PBEsol run on actinium(III) oxide in P-3m1, 8 GPa finished: mean atomic volume = 16.6 Å3/atom; vs measured: Ac2O3 (P-3m1) at ambient pressure: volume 18.16 Å³/atom (diffraction)
PBEsol run on CuAu-type In0.5Ga0.5P finished: mean atomic volume = 22.7 Å3/atom
r2SCAN run on ordered Mg0.5Zn0.5Se in P-4m2 finished: mean atomic volume = 24.4 Å3/atom
LDA run on AuAl in Pnma finished: mean atomic volume = 16.7 Å3/atom
MS1 run on SrGeS2 in Pm finished: mean atomic volume = 24.0 Å3/atom
PET-OMAD-S (machine-learned potential) run on In2AlP3 in Cmc21 finished: mean atomic volume = 23.6 Å3/atom
HSE12s run on Y3AsSe2 in C2/m finished: mean atomic volume = 24.0 Å3/atom
r2SCAN run on sodium niobium sulfide NaNbS3 in R-3 finished: mean atomic volume = 22.8 Å3/atom